Simulation summary

Task: estimate the GGA-PBE result for trigonal Zn₆S₅Se (space group #156).
Answer: lattice constant a 3.882 Å and lattice constant c 19.05 Å

Q: What does GGA-PBEsol give for orthorhombic LiTi₂O₄ (space group #44)?
A: The lattice constant a is 3.798 Å, the lattice constant b is 4.017 Å, the lattice constant c is 8.981 Å, the density is 4.039 g/cm³, the mean distance to the nearest neighbour is 1.945 Å and the shortest distance between two atoms is 1.936 Å.

Q: What does GGA-PBE give for trigonal Mg₃Hg₂ZnS₆ (space group #156)?
A: The lattice constant a is 4.074 Å and the lattice constant c is 19.89 Å.

Task: estimate the GGA-PBEsol result for α-Ge.
Answer: lattice constant a 5.671 Å, density 5.289 g/cm³, mean distance to the nearest neighbour 2.456 Å and shortest distance between two atoms other than H 2.456 Å
When Ge (Fd-3m) is measured, a = 5.65 Å (single crystal, 300 K) and the density is 5.33 g/cm³ (300 K, intrinsic).

Q: What does GGA-PBEsol give for a substitutional oxygen impurity at the nitrogen site in tetragonal Zr₃CN₂ (space group #139) (substituted fraction x = 1/10)?
A: The lattice constant a is 3.246 Å, the lattice constant c is 13.83 Å, the mean distance from the doped site to its 6 nearest neighbours is 2.371 Å and the change in volume per atom is 0.094 %.

Task: estimate the GGA-PBEsol result for a substitutional molybdenum impurity at the aluminum site in B2 CoAl (space group #221) (substituted fraction x = 1/16).
Answer: lattice constant a 2.836 Å, mean distance from the doped site to its 8 nearest neighbours 2.443 Å and change in volume per atom 1.420 %

Q: What does GGA-PBE give for wurtzite MgTe (space group #186)?
A: The lattice constant a is 4.607 Å and the lattice constant c is 7.499 Å.
Measurements on it find a = 4.54, c = 7.395 Å.

Q: What does GGA-PBEsol give for a substitutional arsenic impurity at the germanium site in hexagonal CaGaGe (space group #194) (substituted fraction x = 1/12)?
A: The lattice constant a is 4.222 Å, the lattice constant c is 16.91 Å, the mean distance from the doped site to its 3 nearest neighbours is 2.591 Å and the change in volume per atom is 0.294 %.

Task: estimate the r²SCAN result for a substitutional cadmium impurity at the indium site in blue gold (AuIn₂) (substituted fraction x = 1/16).
Answer: lattice constant a 6.569 Å, mean distance from the doped site to its 4 nearest neighbours 2.862 Å and change in volume per atom -0.117 %

Q: What does r2SCAN+D3(BJ) give for monoclinic WMoSe₄ (space group #8)?
A: The lattice constant a is 13.15 Å, the lattice constant b is 3.304 Å, the lattice constant c is 5.724 Å, the density is 8.036 g/cm³, the mean distance to the nearest neighbour is 2.526 Å and the β of the conventional cell is 98.34 °.

Task: estimate the PBE+D3(BJ) result for trigonal TaSnSe₄ (space group #164).
Answer: lattice constant a 3.646 Å and lattice constant c 12.14 Å

Q: What does GGA-PBEsol give for a substitutional cadmium impurity at the indium site (site 2 of 3) in trigonal TlIn₃N₄ (space group #156) (substituted fraction x = 1/12)?
A: The lattice constant a is 3.569 Å, the lattice constant c is 11.60 Å, the mean distance from the doped site to its 4 nearest neighbours is 2.234 Å and the change in volume per atom is 0.256 %.

Q: What does GGA-PBEsol give for a substitutional magnesium impurity at the aluminum site in 2H-CuAlO₂ (space group #194) (-1% biaxial strain in the (0001) plane, 1/8 doping)?
A: The lattice constant a is 2.821 Å, the lattice constant c is 11.30 Å, the mean distance from the doped site to its 6 nearest neighbours is 1.981 Å and the change in volume per atom is -0.176 %.

Task: estimate the GGA-PBEsol result for fcc Ru.
Answer: lattice constant a 3.768 Å, density 12.55 g/cm³, mean distance to the nearest neighbour 2.665 Å and mean distance from Ru to its 12 nearest neighbours 2.665 Å
As measured, Ru (P63/mmc) has a density of 12.2 g/cm³ (at STP).

Task: estimate the r²SCAN result for trigonal Hg₆Se₅Te (space group #156).
Answer: lattice constant a 4.416 Å and lattice constant c 21.71 Å

Task: estimate the GGA-PBE result for a substitutional nitrogen impurity at the carbon site (site 1 of 5) in 15R-SiC (space group #160) (substituted fraction x = 1/20).
Answer: lattice constant a 3.091 Å, lattice constant c 37.87 Å, mean distance from the doped site to its 4 nearest neighbours 1.928 Å and change in volume per atom -0.517 %

Q: What does GGA-PBEsol give for a substitutional nitrogen impurity at the oxygen site (site 2 of 2) in tetragonal BaSrTi₂O₆ (space group #107) (16.7% N doping)?
A: The lattice constant a is 5.566 Å, the lattice constant c is 7.989 Å, the mean distance from the doped site to its 2 nearest neighbours is 2.015 Å and the change in volume per atom is 1.276 %.

Task: estimate the GGA-PBE result for a substitutional oxygen impurity at the nitrogen site (site 1 of 4) in monoclinic Ge₃Si₃N₈ (space group #5) (12.5% O doping).
Answer: lattice constant a 9.516 Å, lattice constant b 6.628 Å, lattice constant c 6.829 Å, mean distance from the doped site to its 3 nearest neighbours 1.930 Å and change in volume per atom 3.324 %

Q: What does GGA-PBEsol give for a substitutional gallium impurity at the zinc site in tetragonal Zn₂SeTe (space group #115) (substituted fraction x = 1/16)?
A: The lattice constant a is 4.169 Å, the lattice constant c is 5.842 Å, the mean distance from the doped site to its 4 nearest neighbours is 2.635 Å and the change in volume per atom is 1.085 %.

Q: What does r²SCAN give for a substitutional fluorine impurity at the oxygen site in cubic MgO (space group #225) (12.5% F doping)?
A: The lattice constant a is 4.283 Å, the mean distance from the doped site to its 6 nearest neighbours is 2.205 Å and the change in volume per atom is 6.465 %.

Q: What does DFT-LDA give for a substitutional lithium impurity at the gold site in monoclinic NiCu₂Au (space group #10) (25% Li doping)?
A: The lattice constant a is 4.378 Å, the lattice constant b is 2.590 Å, the lattice constant c is 8.511 Å, the mean distance from the doped site to its 12 nearest neighbours is 2.536 Å and the change in volume per atom is -3.165 %.

Q: What does r²SCAN give for Mg2ZnO3 (space group P21/m)?
A: The lattice constant a is 5.167 Å, the lattice constant b is 2.989 Å and the lattice constant c is 7.313 Å.

Q: What does PBE+D3(BJ) give for P substituting for Se in HfSe2 (space group P-3m1) (under -3% of biaxial strain in the (0001) plane, 25% P)?
A: The lattice constant a is 3.604 Å, the lattice constant c is 5.919 Å, the mean distance from the doped site to its 3 nearest neighbours is 2.586 Å and the change in volume per atom is -3.532 %.

Q: What does GGA-PBE give for rhombohedral Cd₄SeTe₃ (space group #160)?
A: The lattice constant a is 4.616 Å, the lattice constant c is 45.16 Å, the density is 5.450 g/cm³, the mean distance to the nearest neighbour is 2.798 Å and the shortest distance between two atoms is 2.687 Å.